DFT results

When NiBaO3 (P63mc) is measured, the volume is 13.20 Å³/atom (diffraction). NiBaO3 (space group P63mc) was studied in r2SCAN (remark: doubtful), where its cell volume per atom equals 13 Å3/atom. Co-site Ni (next to 4 Co and 8 Fe) in PdCo3Fe4 (space group I4/mmm) (1-in-12 replacement) was studied in HSE12s, where its D(E) averaged from about 0.4 eV below to about 0.4 eV above E_F equals 0.285 states/eV per atom, its electron spin polarization in an energy window around E_F equals -28.83 %, its net spin magnetic moment per cell equals 75.58 Bohr magnetons and its highest spin magnetic moment among all atomic sites equals 3.550 Bohr magnetons. Within r2SCAN, ordered Zr0.5Ti0.5Si0.5Ge0.5(0 1 0) surface (space group Pm) (16.6-Å-thick slab) is found to have a surface formation energy of 1.7 J/m². A neutral vacancy on the Nb sublattice (site 3 of 3) in Ru3Nb5 (space group P4/mmm) (32-site supercell, μ_Ru at the Ru-rich limit) was studied in mBEEF (remark: doubtful: it includes the strain energy of another functional's geometry), where its E_f equals 1.8 eV. AlFe2Hf (space group Immm) was studied in PBEsol, where its unit-cell parameter a equals 4.208 Å, its lattice constant b equals 4.209 Å, its lattice constant c equals 5.951 Å, its density equals 9.991 g/cm³, its ⟨d_NN⟩ equals 2.577 Å and its mean Hf–neighbor distance (8 nearest neighbors) equals 2.577 Å. A neutral As-on-Al antisite (site 3 of 6) in InAl6P4As3 (space group R3m) (42-atom cell, from the pure elements) was studied in LDA (remark: doubtful: it includes the strain energy of another functional's geometry), where its E_f equals 2.4 eV. Within r2SCAN, the (110) surface of WRu2Al (space group Fm-3m) (10.7 Å film) is found to have a D(E) averaged from about 0.2 eV below to about 0.2 eV above E_F of 0.526 states/eV per atom. Within EAM (force field), Al3TiPt (space group P3m1) is found to have a cell volume per atom of 18 Å3/atom. The (0001) surface of Au3Al2 (space group R-3m) (10.3 Å film) was studied in OFR2, where its theoretical E_g equals 0.0 eV. Within MACE-MPA-0 (machine-learned potential), ZnAg4(1 1 0) surface (space group C2/m) (10.2-Å-thick slab) is found to have a surface formation energy of 0.9 J/m². Within r2SCAN+rVV10, TiV5Pt2 (space group P-4m2) is found to have a D(E) averaged from about 0.4 eV below to about 0.4 eV above E_F of 1.020 states/eV per atom and an E_mix (ref. Ti3Pt and V3Pt, both Pm-3n) of -9.727 meV/atom. Mo6TaTi2 (space group C2/m) was studied in PBEsol, where its formation energy per atom equals -0.1 eV per atom. Al-site Ga (next to 1 Ag, 6 Al and 5 Cu) in Al5Cu2Ag3 (space group Cm) (1-in-15 replacement) was studied in r2SCAN, where its substitutional energy equals 0.2 eV. The (110) surface of Pb3SSeTe (space group C2/m) (12.4 Å film) was studied in PBEsol, where its EA equals 3.8 eV. Within PBEsol, a neutral Cd vacancy (next to 2 Se and 2 Te) in Mg2Cd2SeTe3 (space group Pmm2) (32-atom cell) (remark: doubtful) is found to have a net spin magnetic moment per cell of 0.288 Bohr magnetons and a highest spin magnetic moment among all atomic sites of 0.055 Bohr magnetons. Within PBEsol, ordered Sn0.75Si0.25O2 (space group P3) is found to have an electron effective mass of 0.48 m_e.